{"compound": "CsDyCdSe3", "space_group": "Cmcm", "method": "PBE+D3", "enthalpy of formation [eV atom⁻¹]": -1.4}
{"compound": "Ti₂Ag", "space_group": "I4/mmm", "method": "rev-vdW-DF2", "volume [Å^3/atom]": 17}
{"compound": "Fe₄O₅", "space_group": "Cmcm", "method": "LAK", "magnetization M [Bohr magnetons per atom]": 0.5}
{"compound": "Re₂O₇", "space_group": "P2₁2₁2₁", "method": "revPBE+D3", "remark": "D3 may have made this false", "enthalpy of formation [eV atom⁻¹]": -1.5, "measured": "formation enthalpy -1245 kJ/mol (298 K)"}
{"compound": "NH₄Cl", "space_group": "P4̄3m", "method": "DFT-r2SCAN", "enthalpy of formation [eV atom⁻¹]": -0.7, "measured": "NH4Cl (sal ammoniac, Pm-3m): formation enthalpy -75.15 kcal/mol, or -0.5431 eV/atom"}
{"compound": "hexagonal Ni₂P", "method": "B3LYP", "magnetization M [Bohr magnetons per atom]": 0.0}
{"compound": "rock salt SnTe", "space_group": "Fm3̄m", "method": "revPBE+D3", "remark": "without LO-TO splitting", "highest phonon wavenumber at q = 0 (without LO–TO splitting) [cm^-1]": 49, "measured": "zone-centre TO phonon 3.2 meV (rock salt, 4 K)"}
{"compound": "calcite-type GaBO3", "space_group": "R-3c", "method": "revPBE+D3", "volume [Å^3/atom]": 9, "measured": "volume 8.53 Å³/atom (100 K, diffraction)"}
{"compound": "CeRhAs", "space_group": "Pnma", "method": "B3LYP", "enthalpy of formation [eV atom⁻¹]": -1.3}
{"compound": "α-spodumene (LiAlSi₂O₆)", "method": "B3LYP", "calculated band gap [eV]": 7.8}
{"compound": "tetragonal CsPb₂Br₅", "space_group": "I4/mcm", "system": "lattice parameters and atomic positions from r2SCAN+rVV10", "method": "G₀W₀@r2SCAN, plus r2SCAN's shift by spin-orbit coupling", "calculated band gap [eV]": 4.2, "measured": "optical gap 3.4 eV (tetragonal layered, single crystal, UV-vis absorption)"}
{"compound": "cubic Dy₂O₃", "method": "DFT-r2SCAN", "lattice parameter along the a axis [Å]": 10.598, "measured": "a = 10.65 Å (D5_3 (bixbyite type), diffraction)"}